crystal, symmetry, system, theory, result, lab value
C14H12CoN2O10, P-1, under 4 GPa, mTASK, largest single-site spin moment (m_max) 2.783 μB, -
CuGeF6, P3, -, r²SCAN, largest single-site spin moment (m_max) 0.915 μB; energy relative to the ordered R-3 structure 68.57 meV per atom, -
MgMnF6, Fm-3m, spins up-down-up-down, optPBE-vdW, largest single-site spin moment (m_max) 2.633 μB; energy relative to the ferromagnetically initialized state -4.178 meV per Mn atom, -
Cd2Mn2SSe3, P1, +2.4% uniaxial strain along [001], AK13, largest single-site spin moment (m_max) 4.502 μB, -
RbCrSe2O8, P-3, in the RbCrS2O8 lattice, HSE06, largest single-site spin moment (m_max) 2.849 μB, -
Co3Ge2S2, R-3m, sheared by +6.75% between the [0001] and [1-100] axes, HSE06, largest single-site spin moment (m_max) 0.809 μB, -
CrNiF6, R-3, -1% biaxial strain in the (0001) plane, r²SCAN, largest single-site spin moment (m_max) 1.824 μB; strain-induced change in total energy 0.385 meV per atom; mean biaxial stress (tension positive) -0.564 GPa, -
Ca2CuFeO3Se, P4/nmm, -, HSE06, largest single-site spin moment (m_max) 4.162 μB, "Ca2CuFeO3Se (P-42m): ordered moment = 4.02 μB (for Fe, 8 K, neutron powder diffraction)"
MgV5O12, C2, +2% uniaxial strain along [100], HSE06, largest single-site spin moment (m_max) 2.187 μB; strain-induced change in total energy 1.325 meV per atom; axial stress under uniaxial loading (tensile positive) 1.535 GPa, -
strontium chromium fluoride SrCrF6, R-3m, -, LDA+SOC, largest single-site spin moment (m_max) 1.868 μB; magnitude of the largest atomic orbital magnetic moment 0.148 μB, -
MnAlBSnO6, R3, in the HgAlBSnO6 lattice, LDA, largest single-site spin moment (m_max) 4.532 μB, -
strontium ruthenium iron oxide Sr2RuFeO6, C2/m, -, HSE12, largest single-site spin moment (m_max) 4.112 μB, -